Calculated properties

* hexagonal Lu2O3, biaxially strained by +1.5% in the (0001) plane, cell otherwise fixed: PBEsol mean nearest-neighbour distance 2.242 Å, distance from lutetium to the closest atom in its first coordination shell 2.169 Å, distance from lutetium to the furthest atom in its first coordination sphere 2.532 Å
* Ga2In2SSe3, 2D slab, strained +1.2% along both in-plane axes: r2SCAN mean nearest-neighbour distance 2.528 Å, thickness between the outermost atoms 5.069 Å, distance from gallium to the closest atom in its first coordination shell 2.510 Å, distance from gallium to the furthest atom in its first coordination sphere 2.625 Å
* PtZrSi (P4222), uniaxial [100] strain of +1%, laterally clamped: PBEsol mean nearest-neighbour distance 2.622 Å, distance from zirconium to the closest atom in its first coordination shell 2.652 Å, distance from zirconium to the furthest atom in its first coordination sphere 3.105 Å
* TaSc (P-3m1), in the TiTa lattice: r2SCAN mean nearest-neighbour distance 2.905 Å, mean distance between the scandium site and the 12 closest atoms 2.954 Å
* HfSi2N4 (I-42d), in the GeSi2N4 lattice: PBE mean nearest-neighbour distance 1.768 Å, mean distance between the hafnium site and the 4 closest atoms 2.014 Å
* ordered As2S1.5Se1.5, 2D slab, strained -1% along both in-plane axes: PBE mean nearest-neighbour distance 2.417 Å, thickness between the outermost atoms 5.854 Å, distance from sulfur to the closest atom in its first coordination shell 2.273 Å, distance from sulfur to the furthest atom in its first coordination sphere 2.545 Å
* ScBa2NbO6 (Amm2), on the lattice of ScPb2NbO6: PBE mean nearest-neighbour distance 2.139 Å, mean distance between the barium site and the 3 closest atoms 2.806 Å
* ScInAl2N4 (Pm), +1.5% biaxial strain in the (100) plane, other dimensions held: PBEsol mean nearest-neighbour distance 1.964 Å, distance from scandium to the closest atom in its first coordination shell 2.082 Å, distance from scandium to the furthest atom in its first coordination sphere 2.166 Å
* Al2CdS4 (Fd-3m), in the CdAl2Se4 lattice: PBE mean nearest-neighbour distance 2.589 Å, mean distance between the sulfur site and the 4 closest atoms 2.601 Å
* BaHgTe2 (R-3m), on the lattice of PbHgTe2: PBEsol mean nearest-neighbour distance 3.037 Å, mean distance between the barium site and the 6 closest atoms 3.267 Å
* Li3K3PAs (R3m), biaxially strained by +1.6% in the (0001) plane, cell otherwise fixed: PBEsol mean nearest-neighbour distance 2.786 Å, distance from potassium to the closest atom in its first coordination shell 3.234 Å, distance from potassium to the furthest atom in its first coordination sphere 4.026 Å
* BiSb3Se4Te2, 2D slab, strained -0.8% along both in-plane axes: PBE mean nearest-neighbour distance 2.853 Å, thickness between the outermost atoms 7.305 Å, distance from antimony to the closest atom in its first coordination shell 2.716 Å, distance from antimony to the furthest atom in its first coordination sphere 3.141 Å
* Cu2NBr (P-4m2), in the Cu2NCl lattice: PBE mean nearest-neighbour distance 2.059 Å, mean distance between the bromine site and the 4 closest atoms 2.526 Å
* Fe2ZrC (Fm-3m), in the TiFe2C lattice: PBEsol mean nearest-neighbour distance 2.305 Å, mean distance between the zirconium site and the 8 closest atoms 2.305 Å
* SnTiBa2O6 (P4/mmm), biaxially strained by -3% in the (001) plane, cell otherwise fixed: PBE mean nearest-neighbour distance 2.148 Å, distance from barium to the closest atom in its first coordination shell 2.814 Å, distance from barium to the furthest atom in its first coordination sphere 2.867 Å
* beta-tridymite SiO2 (P63/mmc), biaxially strained by -3% in the (11-20) plane, cell otherwise fixed: PBE mean nearest-neighbour distance 1.591 Å, distance from silicon to the closest atom in its first coordination shell 1.588 Å, distance from silicon to the furthest atom in its first coordination sphere 1.595 Å
* Co3RuSi4 (R3), uniaxial [1-100] strain of +1%, laterally clamped: PBEsol mean nearest-neighbour distance 2.311 Å, distance from ruthenium to the closest atom in its first coordination shell 2.366 Å, distance from ruthenium to the furthest atom in its first coordination sphere 2.808 Å
* Y3ScCu4 (Im-3m), +3% biaxial strain in the (001) plane, other dimensions held: PBE mean nearest-neighbour distance 3.030 Å, distance from yttrium to the closest atom in its first coordination shell 3.030 Å, distance from yttrium to the furthest atom in its first coordination sphere 3.030 Å
* HgAg2O2 (I4/mmm), in the K2HgO2 lattice: PBE mean nearest-neighbour distance 2.162 Å, mean distance between the silver site and the 5 closest atoms 2.786 Å
* Zr2N2S (P63/mmc): PBE (remark: doubtful) mean nearest-neighbour distance 2.273 Å, c-axis length 12.85 Å, mean distance between the zirconium site and the 4 closest atoms 2.148 Å [measured: a = 3.611, c = 12.818 Å (diffraction)]
* δ-Ni3Sb, uniaxial [001] strain of +2%, laterally clamped: PBE mean nearest-neighbour distance 2.617 Å, distance from nickel to the closest atom in its first coordination shell 2.614 Å, distance from nickel to the furthest atom in its first coordination sphere 2.730 Å
* Sn3Mg (Cmmm), in the MgIn3 lattice: PBEsol mean nearest-neighbour distance 3.207 Å, mean distance between the tin site and the 12 closest atoms 3.237 Å
* Al4CuNiW2 (P4/mmm), biaxially strained by +1.6% in the (001) plane, cell otherwise fixed: PBEsol mean nearest-neighbour distance 2.706 Å, distance from nickel to the closest atom in its first coordination shell 2.696 Å, distance from nickel to the furthest atom in its first coordination sphere 2.735 Å
* YFeO3 (Pm-3m), on the lattice of YAlO3: PBE mean nearest-neighbour distance 2.013 Å, mean distance between the iron site and the 6 closest atoms 1.859 Å